Crystal  Space group  System  Method  Remark  Result  measured
ZrMoSe2Te2  Pm  neutral missing selenium atom (v(Se)) (site 2 of 2), 24-atom host supercell, chemical potentials taken from the elemental phases  PET-MAD-S 1.6 (machine-learned potential)  doubtful: it includes the strain energy of another functional's geometry  E_f 3.0 eV  -
B1 ZnO  -  -  r²SCAN  -  bulk modulus B0 193 GPa  bulk modulus = 202.5 GPa (powder, 300 K, high-pressure X-ray diffraction)
demicheleite-(I) (BiSI)  Pnma  (010) surface, 8.4 Å film  GGA-PBEsol  -  valence band maximum below the vacuum level 6.0 eV  BiSI (Pnma): ionisation energy = 6.1 eV (approximate, BiOI contamination on sample surface)
In4AlP3As2  R3m  -  HSE03  -  calculated min. direct gap 1.049 eV  -
LiCuO  I4/mmm  (110) surface, 12.0 Å film  PBE+D3  -  calculated band gap 1.5 eV  -
GeSi7C8  P3m1  substitutional gallium impurity at the silicon site (Ga(Si)) (site 6 of 7), 4.76% Ga-doped  GGA-PBE  -  cell length a 3.127 Å; length of lattice vector c 20.53 Å; lattice volume change on a per-atom basis 0.979 %  -
AlBNAs  Cm  Sn substituting for As, under -1.5% of biaxial strain in the (10-10) plane (on the ordered crystal's own axes), 25% Sn  GGA-PBEsol  -  cell length a 5.759 Å; b 3.200 Å; length of lattice vector c 5.702 Å; average nearest-neighbor distance at the 3-coordinate dopant site 2.182 Å; lattice volume change on a per-atom basis 1.709 %  -
AlCl3  -  substitutional cadmium impurity at the aluminum site (Cd(Al)) in a sheet, 1 out of 8  r²SCAN  doubtful: it includes the strain energy of another functional's geometry  ΔE_sub 4.2 eV  -
InSb-I (1 1 0)  -  13.9 Å slab  PBE+D3(BJ)  -  valence band maximum below the vacuum level 4.5 eV  ionisation energy = 4.77 eV (single crystal, (110) face, 300 K, p-type, 5e14 cm-3, photoelectric emission)
PdCo3Si8  Cmmm  neutral interstitial nitrogen (N(i)), 24-atom simulation cell  r²SCAN  -  electronic DOS in a window of about ±0.4 eV centered on the Fermi energy 0.226 states/eV per atom  -
InGa2Al2P5  Imm2  (100) surface, 7.8 Å film  SCAN  -  calculated band gap 1.4 eV  -
WSeS  C2/m  Br substituting for S (site 1 of 2), 1 in 8  PBE+D3(BJ)  -  ΔE_sub 2.0 eV  -
KNaAu2S2  Amm2  -  GGA-PBE  -  cell volume per atom 28 Å3/atom  -
Bi3SbSe3Te3  P1  substitutional tin impurity at the bismuth site (Sn(Bi)) (site 1 of 3), 1 out of 9  r²SCAN+rVV10  -  calculated max. energy gap near EF 0.387 eV; calculated highest occupied to lowest unoccupied eigenvalue gap 0.000 eV  -
KSn2Cl5  I4/mcm  substitutional indium impurity at the tin site (In(Sn)), 25% In-doped  r²SCAN  -  cell length a 8.033 Å; length of lattice vector c 13.98 Å; average nearest-neighbor distance at the 2-coordinate dopant site 2.565 Å; lattice volume change on a per-atom basis -0.434 %  -
ZnGeHf2O6  R3  -  r²SCAN  -  mh* (harmonic average over directions) 2.060 m_e  -
NiAs-type PtBi (11-20)  -  8.7 Å slab  GGA-PBE  doubtful: it includes the strain energy of another functional's geometry  γ_surf 0.8 J/m²  -
NaI  -  thin film exposing the (110) face, t ≈ 11 Å, outermost Na atoms replaced with Ag  GGA-PBEsol  -  valence band maximum below the vacuum level 6.3 eV  -
SnGeO4  P-421m  -  HSE06@PBE  -  calculated min. direct gap 2.795 eV  -
Bi3Sb3Se4Te5  P1  As substituting for Se (next to 3 Bi), 1 in 8  PBE+D3(BJ)  -  ΔE_sub 1.0 eV  -
GeSb2Se4  R3m  substitutional iodine impurity at the selenium site (I(Se)) (next to 6 Sb), 25% I-doped  DFT-LDA  -  calculated highest occupied to lowest unoccupied eigenvalue gap 0.000 eV  -
NaCu4S3O  P3m1  -  GGA-PBE  -  cell volume per atom 16 Å3/atom  -
AlIn3O6  Cm  -  HSE06@PBE  -  calculated band gap 2.3 eV  -
YZnSiN3  Cc  -  GW (G0W0 from PBEsol)  -  calculated band gap 3.4 eV  -